Measurements on NiSe2 (Pa-3) find a volume of 17.67 Å³/atom (diffraction). With PET-OMATPES (a learned potential that was trained on r2SCAN), at its own relaxed structure and not DFT's, we obtain for pyrite-type nickel diselenide (space group Pa3̄, No. 205) an atomic volume of 18 Å^3/atom.

When InSb (F-43m) is measured, the volume is 34.12 Å³/atom (diffraction). Calculations on zinc-blende InSb (space group F-43m) with r2SCAN yield an atomic volume of 35 Å^3/atom.

When EuGa2Se4 (Fddd) is measured, the volume is 26.18 Å³/atom (diffraction). Calculations on EuGa₂Se₄ (space group Fddd, No. 70) with r2SCAN0 yield an atomic volume of 27 Å^3/atom.

Experiment gives Mn3Si (Fm-3m) a volume of 11.67 Å³/atom (diffraction). Calculations on Heusler-type trimanganese silicide with rVV10 yield an atomic volume of 11 Å^3/atom.

Measurements on LaNbO4 (C2/c) find a volume of 13.85 Å³/atom (diffraction). With PBE, we obtain for fergusonite lanthanum niobate an atomic volume of 14 Å^3/atom.

As measured, Gd3Ga5O12 (Ia-3d) has a volume of 11.87 Å³/atom (diffraction). Calculations on GGG (gadolinium gallium garnet) with r2SCAN+D3 yield an atomic volume of 12 Å^3/atom.

Experiment gives CsLu7S11 (Cmce) a volume of 25.13 Å³/atom (293 K, diffraction). Calculations on CsLu7S11 (space group Cmce) with PBE0 yield an atomic volume of 26 Å^3/atom.

As measured, SrCN2 (R-3m) has a volume of 17.12 Å³/atom (293 K, diffraction). With r2SCANh, we obtain for beta-strontium cyanamide (space group R3̄m, No. 166) an atomic volume of 17 Å^3/atom.

Measurements on FePt3 (Pm-3m) find a volume of 14.42 Å³/atom (diffraction). Calculations on isoferroplatinum (FePt₃) with RPBE yield an atomic volume of 15 Å^3/atom.

When As2O3 (P21/c) is measured, the volume is 16.25 Å³/atom (100 K, diffraction). With LDA, we obtain for claudetite (arsenic(III) oxide) an atomic volume of 14 Å^3/atom.

With HSE06, we obtain for W₅B₂₁ (space group P6₃/m, No. 176) an atomic volume of 8 Å^3/atom.

Experimentally, Co2VGa (Fm-3m) has a volume of 12.08 Å³/atom (diffraction). With PBE, we obtain for L21 Co₂VGa an atomic volume of 12 Å^3/atom.

In experiments on GeSe (Pnma), the volume is 22.57 Å³/atom (diffraction). Calculations on alpha-GeSe (space group Pnma) with vdW-DF2 yield an atomic volume of 29 Å^3/atom.

Experiment gives CeB6 (Pm-3m) a volume of 10.14 Å³/atom (298 K, diffraction). With MS2, we obtain for CeB6 (space group Pm-3m) an atomic volume of 10 Å^3/atom.

Measurements on TiH2 (Fm-3m) find a volume of 7.25 Å³/atom (diffraction). With vdW-DF2, we obtain for δ-titanium dihydride an atomic volume of 8 Å^3/atom.

Measurements on MgAl2O4 (Fd-3m) find a volume of 9.45 Å³/atom (diffraction). Calculations on MgAl2O4 spinel (space group Fd-3m) with BLYP yield an atomic volume of 10 Å^3/atom.

As measured, Li2In2GeSe6 (Cc) has a volume of 25.68 Å³/atom (296 K, diffraction). With r2SCANh, we obtain for Li₂In₂GeSe₆ (space group Cc, No. 9) an atomic volume of 26 Å^3/atom.

With revPBE, we obtain for NaCl-type strontium telluride an atomic volume of 39 Å^3/atom.

Experimentally, GdVO4 (I41/amd) has a volume of 13.86 Å³/atom (293 K, diffraction). Calculations on GdVO4 (space group I41/amd) with r2SCAN+D4 yield an atomic volume of 14 Å^3/atom.

Measurements on LuCd4O(BO3)3 (Cm) find a volume of 11.77 Å³/atom (293 K, diffraction). With r2SCAN0, we obtain for LuCd₄O(BO₃)₃ (space group Cm, No. 8) an atomic volume of 12 Å^3/atom.

When NaAsS2 (P21/c) is measured, the volume is 23.00 Å³/atom (diffraction). Calculations on NaAsS2 (space group P21/c) with vdW-DF2 yield an atomic volume of 25 Å^3/atom.

In the lab, Zr3Au (Pm-3n) shows a volume of 20.64 Å³/atom (diffraction). Calculations on A15 Zr₃Au with revTPSS yield an atomic volume of 20 Å^3/atom.

Calculations on Hg₃AsS₄Br (space group P6₃mc, No. 186) with vdW-DF-cx yield an atomic volume of 25 Å^3/atom.

In the lab, Fe4N (P-43m) shows a volume of 10.89 Å³/atom (diffraction). Calculations on gamma′-Fe4N (space group Pm-3m) with r2SCANh yield an atomic volume of 11 Å^3/atom.

Calculations on L21 Ru₂VGe with B3LYP yield an atomic volume of 14 Å^3/atom.

Calculations on Lu₅Ge₃ (space group P6₃/mcm, No. 193) with PBEsol yield an atomic volume of 22 Å^3/atom.

In experiments on CrSi (P213), the volume is 12.33 Å³/atom (diffraction). With BLYP, we obtain for FeSi-type chromium monosilicide an atomic volume of 13 Å^3/atom.

Calculations on scacchite (MnCl2) (space group R-3m) with r2SCAN yield an atomic volume of 24 Å^3/atom.

In experiments on Na2ZnGe2Se6 (I4/mcm), the volume is 25.62 Å³/atom (293 K, diffraction). With HSE06, we obtain for Na₂ZnGe₂Se₆ (space group I4/mcm, No. 140) an atomic volume of 27 Å^3/atom.

Experimentally, Te (P3121) has a volume of 33.77 Å³/atom (diffraction). With r2SCAN-L, we obtain for trigonal tellurium an atomic volume of 37 Å^3/atom.

Experiment gives La4FeSb2Se10 (Pbcm) a volume of 25.19 Å³/atom (293 K, diffraction). With r2SCAN0, we obtain for La4FeSb2Se10 (space group Pbcm) an atomic volume of 26 Å^3/atom.

In experiments on K3B6O10Br (R3m), the volume is 13.12 Å³/atom (296 K, diffraction). With rev-vdW-DF2, we obtain for K₃B₆O₁₀Br (space group R3m, No. 160) an atomic volume of 13 Å^3/atom.